First-principles data

orthorhombic Be3Li2K2F10 (space group Fdd2) | r2SCAN+rVV10 | volumetric mass density 2.35 g cm⁻³ | energy relative to competing phases 19 meV per atom | cohesive energy E_c 4.88 eV atom⁻¹
PdPtCu2 (space group P-6m2) | DFT-PBEsol | calculated band gap 0.00 eV
tetragonal titanium beryllide (space group I4/mmm) | DFT-r2SCAN | mean atomic volume 8.6 Å³/atom
1T-titanium ditelluride (space group P-3m1) | r2SCAN+D4 | enthalpy of formation -0.83 eV atom⁻¹; vs experiment: formation enthalpy = -50.9 kcal/mol
monoclinic Al7LiSi2N10 (space group P21) | DFT-r2SCAN | total magnetic moment per atom 0.00 μB per atom
monoclinic Zn2SbP2I (space group C2/c) | r2SCAN+rVV10 | total magnetic moment per atom 0.00 μB per atom
monoclinic Zr3F11 (space group C2) | DFT-r2SCAN | mean atomic volume 13.1 Å³/atom
hexagonal YAlO3 (space group P63/mmc) | an independent-particle absorption spectrum (r2SCAN, shifted to HSE06's gap) | electronic contribution to the relative permittivity at the independent-particle level 3.36 | long-wavelength birefringence in the independent-particle approximation 0.045 | long-wavelength refractive index (IPA) 1.83 | birefringence at 589 nm (if below the direct band gap) 0.046 | refractive index at 589 nm (for photon energies below the direct gap) 1.86 | spread of the absorption onset energy E_onset between polarisations 0.58 eV; vs experiment: YAlO3 (Pnma): size of the birefringence = 0.017 (single crystal, at 589 nm), refractive index = 1.95 (single crystal, at 370 nm, Ce-activated); YAlO3 (orthorhombic distorted perovskite (Pbnm), Pnma): electronic permittivity = 3.7 (single crystal, along c, 300 K, spectroscopic ellipsometry)